First-principles data

| Formula | Symmetry | Case | Method | Result | experimental value |
|---|---|---|---|---|---|
| orthorhombic LaAcAg2As4 | Cmm2 | - | r²SCAN+rVV10 | net magnetic moment μ 0.00 μ_B/atom | - |
| monoclinic CuMnInTe3 | Cm | - | r²SCAN linear response, mean field | molecular-field Néel point from a linear-response calculation 103 K | - |
| rhombohedral Mn2VSbO6 | R3 | - | r2SCAN meta-GGA | net magnetic moment μ 0.20 μ_B/atom | - |
| TlAl2PS6 | I422 | - | r2SCAN meta-GGA | bulk elastic modulus 16 GPa | - |
| CsPbBiF6 | P-1 | no spin | r2SCAN meta-GGA | mass density 6.37 g cm⁻³; cohesive energy per atom 3.89 eV per atom | - |
| tetragonal Zr5NbSn2 | P-4m2 | - | r2SCAN meta-GGA | E_f -0.34 eV per atom | - |
| rhombohedral Ba2MnTcO6 | R-3m | - | r²SCAN+U | maximum local magnetic moment 2.58 μ_B; spontaneous magnetization 0.00 T | - |
| orthorhombic SO2Cl2 | Fdd2 | - | r²SCAN+D4 | mass density 2.10 g cm⁻³; formation energy ΔE_cp relative to the most competing phases -83 meV per atom | - |
| orthorhombic SiO2 | Ama2 | - | an optimally tuned hybrid | calculated band gap 10.21 eV | SiO2 (P3221): optical gap = 9.65 eV (low-loss EELS onset) |
| monoclinic Ag2ZnO2 | C2/c | - | r2SCAN meta-GGA | mass density 6.26 g cm⁻³; formation energy ΔE_cp relative to the most competing phases 98 meV per atom; cohesive energy per atom 3.22 eV per atom | - |
| RbNaCdSe2 | P3m1 | - | r²SCAN+rVV10 | E_f -1.11 eV per atom | - |
| K2PdBr4 | P4/mmm | - | r²SCAN+rVV10 | mass density 3.67 g cm⁻³; formation energy ΔE_cp relative to the most competing phases -18 meV per atom; cohesive energy per atom 3.07 eV per atom | density = 3.559 g/cm³ |
| hexagonal NaEuZnO3 | P6_3mc | - | the Hubbard-I limit (on PBEsol, with multiplets scaled to measurement) | energy to transfer an electron from the filled bands into the 4f shell 3.32 eV; rare-earth valence (Hubbard-I) 3 | - |
| matlockite (PbClF) | P4/nmm | - | HSE06+D3 | net magnetic moment μ 0.00 μ_B/atom | - |
| monoclinic Al2Ti2O7 | C2/m | - | r2SCAN meta-GGA | volume per atom 10.5 Å^3/atom | - |
| cubic Li3VO4 | P-43m | - | r2SCAN meta-GGA | mass density 2.70 g cm⁻³; cohesive energy per atom 5.12 eV per atom | - |